Within HISS, Se2 Tb1 Tl1 [R-3m, No. 166] (remark: doubtful) is found to have a computed band gap of 1.92 eV.
Within DFT-r2SCAN, Cu1 La1 Si2 [R-3m, No. 166] is found to have a volume of 18.9 Å³ per atom.
Within DFT (LDA), Al5 As6 Ga1 [Pmm2, No. 25] is found to have a volume of 22.4 Å³ per atom.
Within DFT-PBEsol, B1 Hf1 Na1 O4 [I-4, No. 82] (same cell size and shape as NaBTiO4) is found to have a computed band gap of 4.50 eV.
Within vdW-DF-cx, Ag2 Ca1 Ga1 [R-3m, No. 166] (remark: doubtful: it relaxed to a cell whose proportions differ from the given one's by over 8%) is found to have an elastic constant C13 of 33.15 GPa, an elastic constant C33 of 15.85 GPa, an elastic constant C44 of 26.26 GPa, a Poisson's ratio (Hill average) of 0.273, a longitudinal speed of sound in a polycrystal of 2.852 km/s and a transverse speed of sound in a polycrystal of 1.594 km/s.
NbCrN [P4/nmm] (+2% uniaxial strain along [001]) was studied in HISS, where its density of states within about 0.2 eV of the Fermi level equals 0.276 states/eV per atom, its energy relative to the unstrained cell equals 6.377 meV/atom and its uniaxial stress, positive in tension equals 8.925 GPa.
CaSc2Au3 [P4/mmm] was studied in DFT-PBEsol, where its formation energy equals -0.81 eV per atom.
Within DFT-PBEsol, Cu2 I4 Mn1 [I-42m, No. 121] is found to have a net magnetic moment of 0.00 μB per atom.
Within DFT-r2SCAN, scheelite calcium tungsten oxide (under uniaxial strain of +1.5% in the [001] direction) is found to have a lowest optical phonon at the zone centre (negative if imaginary) of 81.72 cm⁻¹.
Within revTPSS, S2 Se4 W3 [P3m1, No. 156] (remark: doubtful: it includes the strain energy of another functional's geometry) is found to have a formation energy of -0.37 eV per atom.
Within HSEsol, Ta5Cr [P4/mmm] is found to have a volume of 16.6 Å³ per atom.
Within DFT-PBEsol, Al1 Hf1 Li1 Pd1 [F-43m, No. 216] is found to have a hole mass (harmonic mean over directions) of 0.648 m_e, a shear modulus (Hill average) of 74.96 GPa, a Young's modulus (Hill average) of 188.1 GPa, an elastic constant C11 of 189.2 GPa and an elastic constant C12 of 97.35 GPa.
D022 TaPd3 [I4/mmm, No. 139] was studied in DFT-r2SCAN, where its computed band gap equals 0.00 eV.
Mg2MnHgTe4 [P3m1] was studied in DFT-r2SCAN (remark: not the ground state), where its hole mass (harmonic mean over directions) equals 0.320 m_e and its largest spin moment on one atom equals 4.590 μB.
Hf4AuC2As [P-6m2] was studied in PET-OMat-S (machine-learned potential) (remark: without LO-TO splitting), where its highest zone-center phonon frequency equals 529 cm⁻¹.
S1 Sn4 Sr2 Te5 [C2/m, No. 12] was studied in DFT (LDA), where its formation energy equals -0.79 eV per atom.
Al1 B1 N1 P1 [Pmm2, No. 25] (under uniaxial strain of -2.4% in the [001] direction) was studied in DFT-r2SCAN, where its volume equals 11.0 Å³ per atom.
Experimentally, unstrained CeO2 (Fm-3m) has a volume of 13.18 Å³/atom (298 K, diffraction). Within SOGGA, ceria (cerium(IV) oxide) (under uniaxial strain of +1.5% in the [001] direction) is found to have a volume of 13.1 Å³ per atom.
In the lab, BN (hexagonal (h-BN), P63/mmc) shows a smallest direct gap of 6.45 eV (film, doped, 300 K, photocurrent excitation spectroscopy). BN [Fm-3m] was studied in GW (G₀W₀@HSE06), where its computed smallest direct gap equals 7.417 eV.
Ga1 H1 O2 [R3m, No. 160] was studied in PBEsol on HSE06 bands + spin-orbit coupling, where its electron mobility at 300 K (mean over directions) equals 116.5 cm²/(V s), its electron mobility at 300 K (in the basal plane) equals 131.8 cm²/(V s) and its electron mobility at 300 K (along c) equals 85.96 cm²/(V s).
Within HSEsol, TiSi2-type titanium digermanide (remark: without LO-TO splitting) is found to have a highest zone-center phonon frequency of 330 cm⁻¹.
Within RPA@r²SCAN, C1 Si1 W2 [Imm2, No. 44] is found to have a formation energy of 0.30 eV per atom.
Within DFT-r2SCAN, Br4 Cs1 In1 Rb2 [P2/m, No. 10] is found to have a mean electron effective mass of 0.64 electron masses.
Within DFT-HSE06, Ca1 Pd2 Sn1 [R-3m, No. 166] is found to have a bulk modulus of 52 GPa.